MS2 gives Heusler LiAg2In (space group Fm-3m) (remark: doubtful) a density of electronic states g(E) within roughly 0.4 eV on either side of the Fermi level of 0.297 states/eV per atom. DFT (r2SCAN) gives Au (space group Im$\bar{3}$m) an average electron speed at the Fermi level of 14.96 10⁵ m/s. DFT (PBE) gives a neutral Ge-on-C antisite defect (site 2 of 5) in Si$_{6}$C$_{5}$Ge (space group P1) (24-atom cell) a density of electronic states g(E) within roughly 0.4 eV on either side of the Fermi level of 0.083 states/eV per atom. DFT (PBE) predicts that a (11$\bar{2}$0) slab of ordered FeSe$_{0.5}$Te$_{0.5}$ (space group P$\bar{6}$m2) (8.0 Å film) has a surface energy σ of 0.5 J/m^2. DFT (PBEsol) predicts that a Sn substitutional on In (site 2 of 2) in InB$_{2}$N$_{3}$ (space group P3m1) (1 in 8) has a substitutional energy of 0.4 eV. DFT (PBEsol) predicts that rock-salt RbH (space group Fm-3m) has a low-frequency dielectric constant of 8. r2SCAN+D3(BJ) gives H2CdO2 (space group P-3m1) a theoretical minimum direct band gap of 2.640 eV. DFT (PBEsol) gives a (1 0 0) slab of RhNiAs (space group P4/nmm) (7.1 Å film) a work function φ of 4.9 eV. PBE+D3(BJ) gives a neutral vacancy on the Zn sublattice (site 2 of 3) in MgZn$_{2}$Te$_{3}$ (space group Pmm2) (24-atom cell, from the pure elements) (remark: doubtful: it includes the strain energy of another functional's geometry) an energy of formation of 2.6 eV. BLYP predicts that cubic TiC has an average volume per atom of 11 Å^3/atom. Measurements on it find a volume of 10.13 Å³/atom (diffraction). TPSS gives Mg$_{3}$Cd$_{3}$S$_{4}$Se$_{2}$ (space group Cm) a theoretical max. energy gap near E$_{F}$ of 0.811 eV and a theoretical energy separation between the highest filled and lowest empty states of 0.811 eV. SevenNet-0 (machine-learned potential) gives FeAl2B6 (space group R-3m) an elastic stiffness constant C$_{44}$ of 20.42 GPa and a ν$_{VRH}$ of 0.369.